First-principles data

Cu₄GaLa (Cmmm)
functional: r²SCAN
theoretical density: 7.952 g cm⁻³
mean NN distance: 2.623 angstrom
cell length a: 5.214 angstrom
length of lattice vector b: 8.942 angstrom
lattice constant c: 4.146 angstrom
mean La-site bond distance (CN = 18): 3.212 angstrom

Ba₂C (P4/nmm)
functional: PBEsol
theoretical density: 3.530 g cm⁻³
cell length a: 5.134 angstrom
lattice constant c: 10.23 angstrom
mean C-site bond distance (CN = 5): 2.727 angstrom

ordered InSbSe₀.₅S₀.₅Te₂ (P2/m)
functional: r²SCAN+D3(BJ)
theoretical density: 6.169 g cm⁻³
mean NN distance: 2.898 angstrom
cell length a: 7.184 angstrom
length of lattice vector b: 4.138 angstrom
lattice constant c: 10.19 angstrom
lattice parameter β (conventional cell): 103.5 °

CsLiS (R-3m)
functional: PBEsol
theoretical density: 3.155 g cm⁻³
mean NN distance: 2.651 angstrom
cell length a: 4.385 angstrom
lattice constant c: 32.60 angstrom
mean Li-site bond distance (CN = 4): 2.595 angstrom

ordered Sn₀.₄Ge₀.₆ (C2/m)
functional: r²SCAN
theoretical density: 5.504 g cm⁻³
mean NN distance: 2.544 angstrom
cell length a: 22.06 angstrom
length of lattice vector b: 4.272 angstrom
lattice constant c: 6.057 angstrom
lattice parameter β (conventional cell): 105.7 °

Ge₂Ni₂PtRh (P4mm)
functional: r²SCAN
theoretical density: 11.72 g cm⁻³
mean NN distance: 2.388 angstrom
cell length a: 3.583 angstrom
lattice constant c: 6.188 angstrom
mean Rh-site bond distance (CN = 13): 2.819 angstrom

Nb2PdNiZn2In2 (P-4m2)
functional: r²SCAN
theoretical density: 9.095 g cm⁻³
mean NN distance: 2.754 angstrom
cell length a: 4.234 angstrom
lattice constant c: 7.243 angstrom
mean Nb-site bond distance (CN = 14): 2.965 angstrom

NiTaTi₂ (P4/mmm)
functional: r²SCAN
theoretical density: 8.986 g cm⁻³
mean NN distance: 2.677 angstrom
cell length a: 2.928 angstrom
lattice constant c: 7.230 angstrom
mean Ta-site bond distance (CN = 14): 3.015 angstrom

AtI₃ (Cmc2₁)
functional: rVV10
theoretical density: 5.521 g cm⁻³
mean NN distance: 3.006 angstrom
cell length a: 7.593 angstrom
length of lattice vector b: 9.961 angstrom
lattice constant c: 9.395 angstrom
mean first-shell distance at the I site: 3.079 angstrom

sodium metathioantimonite (C2/c)
functional: PBEsol
theoretical density: 3.776 g cm⁻³
mean NN distance: 2.576 angstrom
cell length a: 8.030 angstrom
length of lattice vector b: 8.065 angstrom
lattice constant c: 6.809 angstrom
lattice parameter β (conventional cell): 123.6 °
lab value: a = 8.23, b = 8.25, c = 6.84 Å (on the paper's own axes); NaSbS2 (β, NaCl type, high-temperature modification, Fm-3m): density = 3.6 g/cm³ (X-ray density)

SrZn2SnSi (I4mm)
functional: r²SCAN
theoretical density: 5.574 g cm⁻³
mean NN distance: 2.738 angstrom
cell length a: 4.501 angstrom
lattice constant c: 10.74 angstrom
mean Sn-site bond distance (CN = 5): 2.700 angstrom

ordered In₀.₇₅Ga₀.₂₅ (Pm-3m)
functional: r²SCAN
theoretical density: 7.140 g cm⁻³
mean NN distance: 3.241 angstrom
cell length a: 4.584 angstrom
mean Ga-site bond distance (CN = 12): 3.241 angstrom

Ba₂CdIn₂O₆ (C2/m)
functional: r²SCAN
theoretical density: 6.098 g cm⁻³
mean NN distance: 2.121 angstrom
cell length a: 10.59 angstrom
length of lattice vector b: 6.332 angstrom
lattice constant c: 6.367 angstrom
lattice parameter β (conventional cell): 114.7 °

Ga4AlN4As (R3m)
functional: r²SCAN
theoretical density: 5.545 g cm⁻³
mean NN distance: 1.993 angstrom
cell length a: 3.297 angstrom
lattice constant c: 41.68 angstrom
mean As-site bond distance (CN = 4): 2.332 angstrom

CdTiWO6 (P312)
functional: HSE06
theoretical density: 6.685 g cm⁻³
mean NN distance: 1.960 angstrom
cell length a: 5.106 angstrom
lattice constant c: 4.841 angstrom
mean W-site bond distance (CN = 6): 1.908 angstrom

IrLa (Cmcm)
functional: r²SCAN
theoretical density: 11.46 g cm⁻³
mean NN distance: 2.895 angstrom
cell length a: 4.056 angstrom
length of lattice vector b: 11.31 angstrom
lattice constant c: 4.182 angstrom
mean Ir-site bond distance (CN = 9): 3.019 angstrom